Computed values

compound	symmetry	system	theory	remark	result	expt.
monoclinic SnCd3Zn4O8	No. 8	-	RPBE	-	hole mass (harmonic mean over directions) 0.995 m_e	-
CuPt-ordered GaAlAs2	-	at 1.5 GPa	DFT (PBE)	without LO-TO splitting	top optical phonon 358 cm-1	-
BaCuF4	Cmc21	+2% uniaxial strain along [100], other dimensions held	r2SCAN meta-GGA	-	calculated band gap 0.00 eV	-
monoclinic InAlB2N4	No. 6	-	PET-OMat-S (machine-learned potential)	-	bulk modulus 176 GPa	-
orthorhombic Y2NBr3	No. 72	at 3 GPa	WC	-	mean electron mass 0.96 m_e	-
orthorhombic SnGeO4	No. 65	-1.2% uniaxial strain along [010]	PBE+D3	-	volume 11.1 Å³/atom	-
rhombohedral Mg2Zn3Se5	No. 160	-	MACE-MPA-0 (machine-learned potential)	-	volume 25.1 Å³/atom	-
orthorhombic Al3P2As	No. 44	-2.25% uniaxial strain along [001], other dimensions held	revPBE	-	calculated band gap 1.40 eV	-
fluorite-type Al2Cu	Fm-3m	-	DFT (PBEsol)	-	volume 15.7 Å³/atom	Al2Cu (I4/mcm): volume 14.96 Å³/atom (diffraction)
TiVO4	C2/c	-	DFT (PBE)	-	volume 10.4 Å³/atom	-
novgorodovaite (CaCH2O3Cl)	-	-1% biaxial strain in the (001) plane	r2SCAN meta-GGA	-	volume 11.6 Å³/atom	unstrained CaCH2O3Cl (C2/m): volume 11.88 Å³/atom (diffraction)
orthorhombic Pb3CdSn2S6	No. 65	-0.75% biaxial strain in the (100) plane	MACE-MPA-0 (machine-learned potential)	-	volume 25.2 Å³/atom	-
hexagonal TaWCo6	No. 187	-	DFT (PBEsol)	-	energy of formation -0.21 eV/atom	-
tetragonal Rb2KNi2F7	No. 139	-	PBE+U	-	net moment 0.00 μB/atom	-
NaNbO2	R-3m	-	PW91	-	volume 11.3 Å³/atom	NaNbO2 (P63/mmc): volume 11.01 Å³/atom (diffraction)
TiSeTe	-	sheet	DFT (PBEsol)	doubtful	work function 4.86 eV	-